{"compound": "hexagonal lithium peroxide", "method": "HSE06", "calculated smallest direct gap [eV]": 4.44, "experiment": "optical gap = 3.0 eV (powder, 295 K, UV/Vis diffuse reflectance)"}
{"compound": "SrBCCl", "space_group": "Cmce", "method": "HSE06", "calculated smallest direct gap [eV]": 1.58}
{"compound": "lanthanum oxyiodide", "space_group": "P4/nmm, no. 129", "method": "HSE06+D3", "calculated smallest direct gap [eV]": 4.41, "mass density [g/cm3]": 6.33, "energy above the lowest-energy combination of other phases [meV per atom]": -182, "experiment": "band gap = 4.82 eV (powder, diffuse reflectance)"}
{"compound": "BaLiSb", "space_group": "I41md, no. 109", "method": "HSEsol", "calculated smallest direct gap [eV]": 1.42, "calculated band gap including spin-orbit coupling [eV]": 1.26, "mass density [g/cm3]": 4.75, "energy above the lowest-energy combination of other phases [meV per atom]": 63}